Calculated properties

Q: What does DFT-PBE give for Ba2ScTaO6 (Pmm2) (remark: without LO-TO splitting)?
A: The highest zone-center phonon is 720 cm⁻¹.

Q: What does DFT-PBEsol give for Al2PAs (R3m) (+1.5% biaxial strain in the (11-20) plane) (remark: without LO-TO splitting)?
A: The highest zone-center phonon is 404 cm⁻¹.

Q: What does DFT-PBEsol give for Li2TaNbO6 (R3) (at 8 GPa) (remark: without LO-TO splitting)?
A: The highest zone-center phonon is 916 cm⁻¹.

Q: What does PET-OMat-S (machine-learned potential) give for ordered RbGeBr<sub>1.5</sub>I<sub>1.5</sub> (No. 8) (remark: without LO-TO splitting)?
A: The highest zone-center phonon is 197 cm⁻¹.

Task: estimate the GFN1-xTB (tight binding) result for TiSi<sub>4</sub>C<sub>5</sub> (No. 119) (remark: without LO-TO splitting).
Answer: highest zone-center phonon 770 cm⁻¹

Q: What does PET-OMAD-S (machine-learned potential) give for Cd2Zn2Se3Te (Pm) (remark: without LO-TO splitting)?
A: The highest zone-center phonon is 207 cm⁻¹.

Task: estimate the DFT-PBEsol result for trigonal Al2ScYO6 (P-3m1) (on the lattice of YLuAl2O6) (remark: without LO-TO splitting).
Answer: highest zone-center phonon 792 cm⁻¹

Q: What does DFT-PBE give for hexagonal WC (P-6m2) (remark: without LO-TO splitting)?
A: The highest zone-center phonon is 603 cm⁻¹.

Q: What does DFT-r2SCAN give for Ba2AgAuBi2 (P-6m2) (-3% uniaxial strain along [0001]) (remark: without LO-TO splitting)?
A: The highest zone-center phonon is 123 cm⁻¹.

Q: What does PBE+D3(BJ) give for HfSSe (No. 156) (+3% isotropic strain within the (0001) plane) (remark: without LO-TO splitting)?
A: The highest zone-center phonon is 286 cm⁻¹.

Task: estimate the DFT (LDA) result for K2Ge2Cl3Br3 (P-4m2) (remark: without LO-TO splitting).
Answer: highest zone-center phonon 222 cm⁻¹

Task: estimate the DFT-PBEsol result for AuCu5Sn6 (P-3m1) (remark: without LO-TO splitting).
Answer: highest zone-center phonon 246 cm⁻¹

Q: What does SevenNet-0 (machine-learned potential) give for Ba<sub>3</sub>TaHf<sub>2</sub>O<sub>9</sub> (No. 123) (remark: without LO-TO splitting)?
A: The highest zone-center phonon is 596 cm⁻¹.

Q: What does DFT-PBEsol give for ordered GaAs<sub>0.875</sub>P<sub>0.125</sub> (No. 156) (under biaxial strain of -2.4% in the (0001) plane, other dimensions fixed) (remark: without LO-TO splitting)?
A: The highest zone-center phonon is 374 cm⁻¹.

Experiment gives unstrained GaSe (γ, R3m) a highest zone-centre phonon of 307.4 cm⁻¹ (single crystal, 298 K, A1 mode, Raman scattering).
Task: estimate the PBE+D3(BJ) result for gamma-GaSe (No. 160) (-0.75% isotropic strain within the (0001) plane) (remark: without LO-TO splitting).
Answer: highest zone-center phonon 313 cm⁻¹

Experimentally, Si0.5Ge0.5 (diamond-type random alloy, Fd-3m) has a highest zone-centre phonon of 490 cm⁻¹ (film, 300 K, Raman scattering).
Q: What does GFN1-xTB (tight binding) give for zincblende Si<sub>0.5</sub>Ge<sub>0.5</sub> (No. 216) ([110]–[001] shear strain: +2.25%) (remark: without LO-TO splitting)?
A: The highest zone-center phonon is 338 cm⁻¹.

Task: estimate the DFT (LDA) result for ordered Hg<sub>0.5</sub>Zn<sub>0.5</sub>Te (No. 156) (remark: without LO-TO splitting).
Answer: highest zone-center phonon 181 cm⁻¹

Task: estimate the DFT-PBEsol result for NbVO<sub>5</sub> (No. 8) (-0.8% isotropic strain within the (001) plane) (remark: without LO-TO splitting).
Answer: highest zone-center phonon 976 cm⁻¹

Q: What does PET-MAD-S 1.6 (machine-learned potential) give for Ge<sub>5</sub>C<sub>3</sub> (No. 25) (remark: without LO-TO splitting)?
A: The highest zone-center phonon is 677 cm⁻¹.

Task: estimate the PET-OMat-S (machine-learned potential) result for AgGa2 (P4/mmm) (remark: without LO-TO splitting).
Answer: highest zone-center phonon 219 cm⁻¹

Task: estimate the PET-OMAD-S (machine-learned potential) result for Pd<sub>2</sub>ZnBi (No. 225) (cell parameters taken from Pd<sub>2</sub>AgBi) (remark: without LO-TO splitting).
Answer: highest zone-center phonon 116 cm⁻¹

Task: estimate the DFT-PBEsol result for GaAlP2 (P-4m2) (-0.75% uniaxial strain along [001]) (remark: without LO-TO splitting).
Answer: highest zone-center phonon 436 cm⁻¹

Q: What does PBE+D3 give for InTe (No. 194) (-1.2% isotropic strain within the (0001) plane) (remark: without LO-TO splitting)?
A: The highest zone-center phonon is 211 cm⁻¹.

Measurements on AgCl (Fm-3m) find a highest zone-centre phonon of 105 cm⁻¹ (290 K, far-infrared reflection).
Task: estimate the PBE+SOC result for rocksalt AgCl (No. 225) (remark: without LO-TO splitting).
Answer: highest zone-center phonon 99 cm⁻¹